Simulation summary

Measurements on KNbO3 (P4mm) find a volume of 12.98 Å³/atom (diffraction).
Task: estimate the MACE-MPA-0 (machine-learned potential) result for rhombohedral KNbO3 (R3m) (started as Cc).
Answer: V/N 13.7 Å³/atom